Na2Li3Fe5O10 (P-1)
functional: r2SCAN+U
enthalpy of formation: -1.85 eV per atom

Sr(OH)F (Cm)
functional: r2SCAN+rVV10
enthalpy of formation: -2.83 eV per atom

Fr3AlCl6 (Pbcm)
functional: r2SCAN+rVV10
crystallographic density Dx: 4.63 g/cm³
decomposition energy ΔEd (compound minus competing phases): 14 meV atom⁻¹

CrSBr (F-43m)
functional: r2SCAN+rVV10
enthalpy of formation: -1.04 eV per atom

Ni4AlSi (P-6m2)
functional: r²SCAN
average volume per atom: 10.9 Å3/atom

BaRu2Ge2 (I4/mmm)
functional: r²SCAN
crystallographic density Dx: 7.56 g/cm³
atomization energy per atom: 4.99 eV per atom
density of states at the Fermi level: 0.37 per eV per atom

NaLiSb2O6 (C2/m)
functional: HSE
enthalpy of formation: -1.63 eV per atom

CeVO4 (I41/amd)
functional: r2SCAN+U
remark: the magnetic order is undecided
magnetic moment per atom: 0.00 Bohr magnetons per atom

TiFeAs (F-43m)
functional: r²SCAN
crystallographic density Dx: 6.47 g/cm³
decomposition energy ΔEd (compound minus competing phases): 198 meV atom⁻¹
atomization energy per atom: 4.58 eV per atom
density of states at the Fermi level: 0.36 per eV per atom

KCr3O8 (C2/m)
functional: r2SCAN+rVV10
magnetic moment per atom: 0.00 Bohr magnetons per atom

Cs2Ni2CrS4 (Cmcm)
functional: GGA-PBE
magnetic moment per atom: 0.00 Bohr magnetons per atom

BaSbF (Pnma)
functional: r2SCAN+rVV10
average volume per atom: 28.8 Å3/atom

ThNF (P4/nmm)
functional: HSE
enthalpy of formation: -2.87 eV per atom

LiBi2O2Br3 (I4/mmm)
functional: r2SCANh
calculated energy gap: 2.32 eV

TiV3O6 (R3)
functional: r2SCAN+U
magnetic moment per atom: 0.00 Bohr magnetons per atom

Ba3AsI3 (Pm-3m)
functional: r²SCAN
crystallographic density Dx: 4.39 g/cm³
decomposition energy ΔEd (compound minus competing phases): 57 meV atom⁻¹
atomization energy per atom: 3.67 eV per atom

NaZnP (Pnma)
functional: LAK
enthalpy of formation: -0.54 eV per atom

ScSeI (Pmmn)
functional: r2SCAN+rVV10
reaction energy for release of solid iodine: 1.26 eV per I atom
first-step mass loss due to I release: 12.6 %

MgXeF4 (P4/mmm)
functional: GGA-PBE
crystallographic density Dx: 2.87 g/cm³
decomposition energy ΔEd (compound minus competing phases): 239 meV atom⁻¹
atomization energy per atom: 2.84 eV per atom
density of states at the Fermi level: 0.16 per eV per atom

AgBiTe2 (P3221)
functional: HSEsol
enthalpy of formation: -0.20 eV per atom

GdAuIn (P-62m)
functional: r²SCAN
average volume per atom: 23.3 Å3/atom
measured: volume = 22.68 Å³/atom (diffraction)

β-MnO2 (P42/mnm)
functional: r2SCAN+U
modulus of rigidity: 118.7 GPa
Young's modulus: 308 GPa

ordered Cs0.75Li0.25Pb (Cmcm)
functional: r²SCAN
enthalpy of formation: -0.36 eV per atom

KAuO2 (Immm)
functional: r2SCAN+rVV10
modulus of rigidity: 16 GPa
Young's modulus: 43 GPa

scheelite LuPO4
functional: GGA-PBE
calculated Eg^dir: 5.82 eV
measured: LuPO4 (I41/amd): optical gap = 8.6 eV (host exciton creation energy)

KInTe (P63/mmc)
functional: r²SCAN
enthalpy of formation: -0.65 eV per atom

Y4Ir7Ga6 (Im-3m), no spin
functional: r²SCAN
modulus of rigidity: 77 GPa
Young's modulus: 198 GPa

MnCoB (P-62m)
functional: r²SCAN
crystallographic density Dx: 7.41 g/cm³
decomposition energy ΔEd (compound minus competing phases): 5 meV atom⁻¹
atomization energy per atom: 5.09 eV per atom
density of states at the Fermi level: 0.33 per eV per atom

Au7P10I (P-62m)
functional: HSE
calculated energy gap: 1.05 eV

Mn2Fe3VO8 (C2/m)
functional: r2SCAN+U
maximum magnetic moment on an individual atom: 4.08 Bohr magnetons
Js: 0.53 T

KAlO2 (P41212)
functional: HSE
calculated energy gap: 5.55 eV

Ti3NbAl2 (I4/mmm)
functional: r²SCAN
modulus of rigidity: 58 GPa
Young's modulus: 152 GPa